{"formula": "Sr2GaRuO6", "sg": "C2/m", "case": "neutral O vacancy, O-rich", "xc": "DFT (r2SCAN)", "formation energy E_f [eV]": 3.61}
{"formula": "AcAgBi2", "sg": "P4/nmm", "xc": "r2SCAN+rVV10", "atomic volume [A^3/atom]": 30.0}
{"formula": "Ti2Na2Sb2O", "sg": "I4/mmm", "case": "non-spin-polarized", "xc": "r2SCAN+rVV10", "atomic volume [A^3/atom]": 20.1, "expt.": "Ti2Na2Sb2O (I4/mmm): volume = 20.40 Å³/atom (diffraction)"}
{"formula": "Bi2RhCa", "sg": "Cmcm", "xc": "r2SCAN+rVV10", "magnetic moment [μB/atom]": 0.00}
{"formula": "BaAg2MnAs2O8", "sg": "P-3", "xc": "r2SCAN+rVV10", "maximum on-site magnetic moment [μB]": 4.20, "net magnetization [T]": 0.00, "magnetic energy difference ΔE = E_other − EFM (lowest-energy other order) [meV per magnetic atom]": -4}
{"formula": "RbInSb", "sg": "P-3m1", "xc": "r2SCAN+rVV10", "bulk modulus K [GPa]": 11}
{"formula": "CuTlTe", "sg": "P-6m2", "xc": "r2SCAN+rVV10", "modulus of rigidity (G) [GPa]": 16, "E-modulus [GPa]": 41}
{"formula": "Ag2KAsSe4", "sg": "I-42m", "xc": "QSGW with the vertex", "Eg (QSGW with vertex corrections) [eV]": 1.13, "vertex-corrected QSGW direct band gap [eV]": 1.48}